First-principles data

## orthorhombic BiSeI (bismuth selenoiodide) in Pnma, No. 62, (010)-oriented surface, d_slab = 8.4 Å
HSE06 hybrid DFT results
E_vac − E_CBM: 3.97 eV
measured: BiSeI (Pnma): electron affinity = 4.1 eV (film, UPS ionisation energy minus the measured optical gap)

## monoclinic Ga6TeSe3S2 in Cm, No. 8, 2D sheet, 2-layer stack
PBE+D3(BJ) results
remark: doubtful
E_vac − E_CBM: 4.32 eV

## InAs, (110) film, about 9 Å thick
GGA-PBE results
E_vac − E_CBM: 4.03 eV

## hexagonal PbS (lead sulfide) in P63mc, No. 186, (10-10)-oriented surface, d_slab = 10.7 Å
DFT-LDA results
E_vac − E_CBM: 4.56 eV
measured: PbS (Fm-3m): electron affinity = 4.6 eV (300 K)

## rhombohedral ordered AlP0.6As0.4(11-20) in R3m, No. 160, d_slab = 7.9 Å
GGA-PBE results
E_vac − E_CBM: 4.39 eV

## rhombohedral In2CS(11-20) in R3m, No. 160, d_slab = 7.6 Å
GGA-PBE results
E_vac − E_CBM: 4.30 eV

## monoclinic ordered Sb2Se0.5Te2.5 in C2/m, No. 12, 2D sheet, 2-layer stack
PBE+D3 results
E_vac − E_CBM: 4.39 eV

## WMoTe4 in Cm, sheet, 2 layers
optB88-vdW results
remark: doubtful
E_vac − E_CBM: 3.11 eV

## trigonal YAlN2 (yttrium aluminum nitride) in P3m1, No. 156, (11-20)-oriented surface, d_slab = 3.4 Å
PBE0@PBE results
E_vac − E_CBM: 1.50 eV

## tetragonal LaOI (lanthanum oxyiodide) in P4/nmm, No. 129, 2D sheet, 2-layer stack
HSE06 hybrid DFT results
E_vac − E_CBM: 2.48 eV

## As2Se3 (arsenic triselenide), neutral As antisite on the Se site (As_Se) (site 1 of 2) in a sheet, 30-site supercell
PBE+D3(BJ) results
E_vac − E_CBM: 4.71 eV

## zinc-blende Si0.5Ge0.5(110), H-capped slab of thickness 11.8 Å
GGA-PBEsol results
E_vac − E_CBM: 3.57 eV